SrTb2O4 (Pnma): calculated and measured properties

Volume
- calculated, r2SCAN: 14.79 Å³/atom
- measured: 14.91 Å³/atom (diffraction)